Simulation summary

Calculations on InN with HSE06 hybrid DFT yield a Debye temperature (ΘD) of 399 K. As measured, it has a Debye temperature of 660 K (wurtzite, calorimetric, calorimetry). With B3LYP, we obtain for InP an incompressibility of 60 GPa. Experiment gives it a bulk modulus of 71 GPa (cubic). With MS2, we obtain for KOs2O6 [Fd-3m] a magnetization M of 0.00 μB per atom. With HSEsol, we obtain for zircon-type LuPO4 [I41/amd] an elastic modulus C33 of 410 GPa, an elastic modulus C44 of 87.4 GPa and an elastic modulus C66 of 23.2 GPa. Measurements on it find a C33 of 382 GPa (Brillouin scattering), a C44 of 84.6 GPa (Brillouin scattering) and a C66 of 21.7 GPa (Brillouin scattering). With vdW-DF3-opt2, we obtain for Tl2SeO4 [Pnma] a calculated bandgap energy of 3.14 eV. Calculations on Ca4Al6WO16 [I-43m] with BLYP yield a lattice parameter a of 9.504 angstrom. When it is measured, a = 9.29 Å (diffraction). Calculations on L12 Ni3Si with vdW-DF2 yield a rigidity modulus μ of the isotropic aggregate of 76.1 GPa, an isotropic Young's modulus of 198 GPa, a polycrystalline Poisson's ratio ν of 0.303, an elastic modulus C11 of 242 GPa, an elastic modulus C12 of 131 GPa and an elastic modulus C13 of 131 GPa. In experiments on Ni3Si (Pm-3m), the Young's modulus is 139.3 GPa. With HSE06 hybrid DFT, we obtain for rock-salt SrSe [Fm-3m] an ωTO(Γ) of 132 cm-1. As measured, it has a zone-centre TO phonon of 141 cm⁻¹. Calculations on hexagonal La2O2S with r²SCAN+rVV10 yield a formation energy from the elements of -3.50 eV atom⁻¹. In experiments on it, the formation enthalpy is -1724 kJ/mol (powder, average of compiled experimental values). Calculations on cubic SrF2 [Fm-3m] with GGA-PBEsol (remark: of the electrons alone, at long wavelengths) yield a refr. index of 1.51 and a birefringence δ of 0.000. In experiments on it, the refractive index is 1.442 (at 589 nm, 298 K). With rVV10, we obtain for BSb [F-43m] a V/N of 18.6 Å^3/atom. Calculations on spinel Co2ZnO4 with MS2 yield a formation energy from the elements of -1.56 eV atom⁻¹.